In the lab, Al0.5In0.5P (alloy, F-43m) shows a smallest direct gap of 2.69 eV (film, 5 K). InAlP2 (space group P3m1, #156) (under biaxial strain of -0.5% in the (0001) plane) was studied in PBE+D3(BJ), where its calculated direct band gap equals 1.285 eV.
Within HSE06@PBE, pyrite-type MgTe2 (space group Pa-3) (+3% biaxial strain in the (111) plane) is found to have a calculated direct band gap of 1.812 eV.
YScSi2O7 (space group C2) (+1% uniaxial strain along [100]) was studied in hybrid DFT (HSE06), where its calculated direct band gap equals 6.765 eV.
As measured, BP (F-43m) has a smallest direct gap of 4.25 eV (film, photo- and electroreflectance). zinc-blende BP (space group F-43m, #216) was studied in HSEsol, where its calculated direct band gap equals 4.331 eV.
Measurements on SiO2 (P42/mnm) find an optical gap of 8.75 eV (single crystal, 290 K, optical absorption threshold). SiO2 (space group Cmce, #64) was studied in DFT (PBEsol), where its calculated direct band gap equals 5.477 eV.
Within optB88-vdW, PbSnI4 (space group R-3m, #166) is found to have a calculated direct band gap of 2.027 eV.
Within TASK, InAl3Sb4 (space group Pmm2, #25) (-2.25% (100) biaxial strain, out-of-plane dimension fixed) is found to have a calculated direct band gap of 1.872 eV.
As measured, AlGaO3 (alloy, R-3c) has a band gap of 6.45 eV (film, XPS energy-loss onset). AlGaO3 (space group R3c) was studied in HSE06@PBE, where its calculated direct band gap equals 5.763 eV.